At the DFT (PBE) level, Sn₃GeF₈ (C2) shows a CBM effective mass of 0.81 mₑ. According to DFT (PBEsol), the (010) surface of Hf3ZrCN (Amm2) (3.8 Å film) has a theoretical electronic band gap of 0.00 eV. According to DFT (PBEsol), a neutral Cl vacancy in Ca2AsCl (P3m1) (under +1.5% of biaxial strain in the (0001) plane (on the ordered crystal's own axes), 36-atom cell) (remark: doubtful) has a total spin magnetic moment of the cell of 1 Bohr magnetons. According to DFT (PBE), Ga₂S₂Te (I4₁md) has a theoretical maximum gap around the Fermi energy of 2.095 eV and a theoretical occupied-unoccupied gap of 2.095 eV. According to DFT (r2SCAN), a 2D sheet of orthorhombic GeSe (2 layers thick) has an E_vac − E_CBM of 3.48 eV. When GeSe (Pnma) is measured, the electron affinity is 4.27 eV (ionisation energy less the band gap). At the revPBE level, Ga substituting for Al (site 2 of 3) in Hf₈Al₃Ge (P422) (1-in-6 replacement) shows a mean density of states in a window of roughly ±0.4 eV centred on E_F of 0.808 states/eV per atom. According to DFT (PBE), the (010) surface of CdZnO2 (Pmc21) (6.1 Å film) has an E_vac − E_VBM of 5.84 eV. According to DFT (r2SCAN), Zn₃CdTe₄ (P4̄3m) has an average volume per atom of 30.1 Å^3/atom. At the DFT (PBE) level, the (001) facet of C49-TiSi₂ (slab thickness = 8.9 Å) shows a surface energy of 1.58 J/m2. According to DFT (PBE), Re₃WS₆Se₂ (P3m1) (remark: doubtful: the average over energy may be far from the value at the Fermi level itself, and can even change the other way) has a mean density of states in a window of roughly ±0.4 eV centred on E_F of 0.631 states/eV per atom. According to MACE-MPA-0 (machine-learned potential), Ta₂NbN₃ (R32) has a bulk modulus K of 407 GPa. At the r2SCAN+rVV10 level, Sb substituting for Sn in PbCl2-type SnCl₂ (1-in-8 replacement) shows a total spin magnetic moment of the cell of 1 Bohr magnetons and a largest atomic spin magnetic moment of 0.357 Bohr magnetons. At the DFT (PBEsol) level, the (001) facet of Rh₂Al₉ (P2₁/c) (slab thickness = 4.3 Å) shows a mean density of states in a window of roughly ±0.2 eV centred on E_F of 0.522 states/eV per atom. At the DFT (PBEsol) level, Al substituting for Cd (site 3 of 6) in Cd2SSe (P3m1) (1 in 18) shows a lattice constant a of 4.215 Å, a cell parameter along the c axis of 20.55 Å, a mean dopant-site bond length (CN = 4) of 2.343 Å and a ΔV/V (per-atom volumes) of -0.489 %. According to DFT (LDA), 1T-VTe₂ (P3̄m1) (remark: doubtful: it includes the strain energy of another functional's geometry) has a formation energy from the elements of -0.25 eV atom⁻¹. According to DFT (PBE), the (110) facet of BaSrO₂ (P4/mmm) (slab thickness = 8.2 Å) has an E_vac − E_VBM of 3.05 eV. At the DFT (PBEsol) level, the (112̄0) facet of FePd (R3̄m) (slab thickness = 6.7 Å) shows a surface energy of 2.07 J/m2. At the DFT (r2SCAN) level, wurtzite InAs shows an average volume per atom of 28.5 Å^3/atom. Experimentally, InAs (F-43m) has a volume of 27.79 Å³/atom (diffraction). At the rVV10 level, a 2D sheet of MnNiCl₂Br₂ (C2/m) (1-layer slab) shows a formation energy from the elements of -0.84 eV atom⁻¹. At the PET-OMat-S (machine-learned potential) level, the (112̄0) facet of RuPt (P6̄m2) (slab thickness = 5.5 Å) shows a surface energy of 2.29 J/m2. At the PBE+D3(BJ) level, NbSSe (P6̄m2) (remark: doubtful) shows a mean density of states in a window of roughly ±0.4 eV centred on E_F of 0.700 states/eV per atom. According to DFT (PBE), the (010) facet of NbMo (Cmmm) (slab thickness = 4.6 Å) has a vacuum work function of 4.50 eV. At the DFT (PBEsol) level, the (112̄0) facet of InAlNSb (P3m1) (slab thickness = 9.7 Å) shows a vacuum work function of 4.41 eV. According to PBE+D3, a sheet of In2SeS (P-3m1) (3 layers) has a theoretical electronic band gap of 0.97 eV.